Simulation summary

Formula  Symmetry  Case  Theory  Result  experimental value
monoclinic RaMo6O12  No. 12  -  HSE06  mass density 6.00 g/cm³; E_hull (compound itself excluded from the hull) 182 meV/atom  -
CuInSnS4  Imma  (121) surface  r2SCAN  E_surf 0.47 J m⁻²  -
tetragonal Sr3SiO5 (tristrontium silicate)  No. 130  -  r²SCAN+U ΔSCF, scaled to measurement  estimated lowest 4f→5d absorption energy of Ce³⁺ 2.95 eV  -
triclinic Zn11SnTe8Se4  No. 1  -  r²SCAN+rVV10  formation energy -0.54 eV atom⁻¹  -
orthorhombic ZrPtSi  No. 62  (112) surface  r2SCAN  work function Φ 4.31 eV  -
tetragonal Nb4CrSb4  No. 87  -  r2SCAN  V/N 21.0 Å^3/atom  -
TbLu3Fe4Si8  Pmm2  -  r2SCAN  shear elastic modulus 65 GPa; Young's modulus E 166 GPa  -
orthorhombic MgFe2O4 (magnesium ferrite)  No. 74  -  r2SCAN  V/N 10.3 Å^3/atom  MgFe2O4 (P4122): volume 9.98 Å³/atom (diffraction)